Crystal; Space group; Functional; Result; lab value
body-centered cubic tantalum; -; r2SCAN; c44 73.66 GPa; C44 = 82.5 GPa (at 25 °C, by ultrasonic pulse superposition, on a single crystal)
ordered InP0.5Sb0.5; No. 160; PET-MAD-S 1.6+D3(BJ) (machine-learned potential); "c44 21.06 GPa; ν (Hill average) 0.308; estimated Vickers hardness (empirical correlation) 3.585 GPa; polycrystalline longitudinal sound velocity 3.993 km s⁻¹; speed of sound (shear waves, polycrystal) 2.105 km s⁻¹; ΘD (elastic) 226.4 K"; -